Simulation summary

[DFT (PBEsol)] SrBa3Au4 [No. 156], keeping the SrCa3Au4 lattice: bulk modulus B_0 = 27 GPa
[HSE06 hybrid DFT] FrKGaAgCl6 [No. 216]: calculated smallest valence-to-conduction band gap at the same k-point = 2.493 eV, median of the optical transition energies = 10.49 eV
[HSE06 hybrid DFT] UBi2O6 [No. 164], (0001) biaxial strain, ε = +3%: calculated bandgap energy = 2.73 eV
[SCAN+rVV10] CGe2Si5 [No. 25]: volume = 17.7 Å³/atom
[PET-MAD-S 1.6 (machine-learned potential)] HfZr4N5 [No. 139], +2.4% biaxial strain parallel to (001), zero out-of-plane strain: E_strained − E_unstrained = 22.19 meV per atom, mean in-plane normal stress in the tension-positive convention = 11.57 GPa
[rVV10] C8H10 [Pbca], -4.5% biaxial strain in the (100) plane (remark: without LO-TO splitting): highest optical phonon frequency at Γ = 3336 cm⁻¹
[BEEF-vdW] C8H6N2O2S4 [No. 2], under 1.5 GPa: directional harmonic mean hole mass ⟨1/m_h*⟩⁻¹ = 0.651 m₀
[HSE06 hybrid DFT] Ba6Zn2AgIn3 [No. 71]: ΔH_f = -0.30 eV per atom
[DFT (PBEsol)] Ni3Si [No. 225], keeping the Mn3Si lattice: calculated bandgap energy = 0.00 eV; vs experiment: unstrained Ni3Si (Pm-3m): band gap 0 eV (metallic, no gap)
[r2SCAN+rVV10] Hf3ZrS6Se2 [No. 12]: volume = 23.2 Å³/atom
[MACE-MPA-0 (machine-learned potential)] Ag2NiAu9 [No. 12]: ΔH_f = 0.01 eV per atom
[SevenNet-0 (machine-learned potential)] VMoPd8 [No. 83], keeping the VMoNi8 lattice: elastic tensor component C11 = 861.9 GPa, elastic tensor component C12 = 711.3 GPa, elastic tensor component C13 = 805.6 GPa, elastic tensor component C33 = 795.9 GPa, elastic tensor component C44 = 240.3 GPa
[r2SCAN meta-GGA] FePt6Pd [Pmm2]: mean density of states in a window of roughly ±0.2 eV centred on E_F = 1.111 states/eV per atom, spin polarization P close to the Fermi level = -17.19 %, maximum site-projected spin moment = 3.433 μB
[EAM (force field)] CoPdNi [Imm2], +1.6% biaxial strain in the (001) plane: E_strained − E_unstrained = 4.547 meV per atom, mean in-plane normal stress in the tension-positive convention = 3.603 GPa
[DFT (PBEsol)] Mn6NiBi2 [P-62m]: mean density of states in a window of roughly ±0.2 eV centred on E_F = 0.608 states/eV per atom, maximum site-projected spin moment = 3.303 μB
[DFT-LDA] Ag3MnF7 [No. 8]: maximum site-projected spin moment = 2.855 μB
[DFT (PBEsol)] LaYTa2O8 [No. 5], +2% biaxial strain parallel to (001), zero out-of-plane strain: directional harmonic mean hole mass ⟨1/m_h*⟩⁻¹ = 1.983 m₀, E_strained − E_unstrained = 9.274 meV per atom, mean in-plane normal stress in the tension-positive convention = 5.856 GPa
[DD-RSH-CAM] C4Cl3CoO4Sn [R3]: calculated bandgap energy = 7.03 eV
[r2SCAN+rVV10] GeWSSe3 [No. 6]: volume = 22.3 Å³/atom
[DFT-LDA] VMnIrAu [No. 47] (remark: doubtful): magnetocrystalline anisotropy per atom (positive favours an easy axis over an easy plane) = -0.565 meV per atom, magnetocrystalline anisotropy constant K (K > 0 for an easy axis) = -6.711 MJ/m³, local orbital moment on the most magnetic species = 0.018 μB, Poisson's ratio (Voigt–Reuss–Hill average) = 0.257, polycrystalline longitudinal sound velocity = 5.284 km s⁻¹, transverse wave speed c_T in a polycrystalline solid = 3.021 km s⁻¹
[HSE06+D3(BJ)] C14H12Ag2F6N4O4 [No. 2]: volume = 10.6 Å³/atom; vs experiment: volume 10.90 Å³/atom (293 K, diffraction)
[r2SCAN meta-GGA] BaAu [No. 62]: volume = 33.4 Å³/atom; vs experiment: volume 32.83 Å³/atom (diffraction)
[r2SCAN meta-GGA] Y4Sb3Se [No. 25]: ΔH_f = -1.50 eV per atom
[r2SCAN meta-GGA] Ni2Ge [No. 194], +1.6% strain applied along the [11-20] axis: volume = 11.6 Å³/atom
[r2SCAN meta-GGA] Mg4Ag3 [No. 139]: mean density of states in a window of roughly ±0.2 eV centred on E_F = 0.260 states/eV per atom
[DFT-LDA] SrTaNO2 [No. 46]: electron band mass = 0.47 m₀
[r2SCAN meta-GGA] Sc3As2Se [No. 164], +1.5% strain applied along the [11-20] axis: volume = 20.8 Å³/atom
[r2SCAN+rVV10] NiAs-type BaO, (11-20) biaxial strain, ε = -1.6%: calculated smallest valence-to-conduction band gap at the same k-point = 2.826 eV; vs experiment: unstrained BaO (NaCl type, Fm-3m): smallest direct gap 3.98 eV (single crystal, 2 K, direct gap at X point)
[MACE-MPA-0 (machine-learned potential)] Pb3MgS4 [No. 123], (001) biaxial strain, ε = +1%: E_strained − E_unstrained = 1.796 meV per atom, mean in-plane normal stress in the tension-positive convention = 1.106 GPa
[PET-OMAD-S (machine-learned potential)] BeCdPb2As4 [No. 82], -3.6% strain applied along the [110] axis: E_strained − E_unstrained = 5.993 meV per atom, uniaxial tensile stress (negative in compression) = -1.988 GPa
[r2SCAN+D3(BJ)] LiS [No. 216]: ΔH_f = -0.43 eV per atom
[PBEsol+DMFT] MnCo2Al [Fm-3m], +1.6% biaxial strain in the (110) plane: maximum long-time d-shell magnetic moment in the paramagnetic phase = 3.228 μB, largest instantaneous d-shell magnetic moment = 3.453 μB